Calculated properties

KI (Fm-3m), at 4.5 GPa; r²SCAN+D3(BJ); electron effective mass: 0.46 m_e; vs experimental value: KI (NaCl structure, Fm-3m) at ambient pressure: electron mass = 0.398 m_e (band mass, not polaron mass)
VGaP (P-62m); LDA (remark: doubtful: it includes the strain energy of another functional's geometry); heat of formation: -0.30 eV atom⁻¹
PdIrSi2 (Pmm2); PBEsol; V/N: 13.7 Å³ per atom
brannerite-type ThTi2O6, ε = +3% along [001], all other strain components zero; r²SCAN; wavenumber of the lowest-lying optical phonon at the Brillouin zone centre (negative if imaginary): 108.3 1/cm
CaSe (Fm-3m); LDA; V/N: 24.4 Å³ per atom
FeCo2B (Pnma); MACE-MPA-0 (machine-learned potential); heat of formation: -0.22 eV atom⁻¹
Sn4AsF4Cl (Cm), +3% biaxial strain in (010), no Poisson relaxation; rev-vdW-DF2; total energy per atom referenced to zero strain: 4.379 meV/atom; mean biaxial stress (tension positive): 1.353 GPa
InGa3AlSb5 (Imm2); MACE-MPA-0 (machine-learned potential); V/N: 31.0 Å³ per atom
ScCu2 (I4/mmm), (001) biaxial strain, ε = -1.6%; PBE; unit-cell edge length a: 3.261 Å; c-axis lattice parameter: 8.504 Å; ρ: 6.317 g/cm^3; average nearest-neighbor distance: 2.671 Å; shortest bond length from Sc to its first coordination sphere: 2.745 Å; largest Sc–ligand distance in the first coordination shell: 2.763 Å
Mo4SSeTe6 (Pm), +1.5% uniaxial strain parallel to [010]; rev-vdW-DF2; electron effective mass: 0.59 m_e
ordered Sn0.25Ge0.75I2 (P-6m2); rev-vdW-DF2; V/N: 39.5 Å³ per atom
body-centered tetragonal ZnO; vdW-DF; heat of formation: -1.67 eV atom⁻¹; vs experimental value: ZnO (P63mc): formation enthalpy = -348 kJ/mol, or -1.8 eV/atom (298 K)
CdZnGa4O8 (F-43m), under 5 GPa pressure; PBEsol; wavenumber of the lowest-lying optical phonon at the Brillouin zone centre (negative if imaginary): 126.0 1/cm; ε_∞ (isotropic average): 4.299; long-wavelength refractive index n_∞ averaged over polarisation directions: 2.074; Δn (n_e − n_o): 0.000
AgSn2As2 (R-3m); LDA; heat of formation: 0.03 eV atom⁻¹
AgCrS2 (R3m); revPBE; maximum local spin moment: 2.735 μB; vs experimental value: ordered moment = 2.66 μB (for Cr, 1.5 K, neutron powder diffraction)
TlBiSe2 (R-3m); r²SCAN+rVV10; V/N: 29.5 Å³ per atom